1. WP2 [Cmc21]: r2SCAN+SOC calculated bandgap 0.00 eV; vs measured: band gap 0 eV (a metal, no gap)
2. HgLiCsSe2 [I-4m2]: DFT (PBEsol) electron band mass 0.14 m₀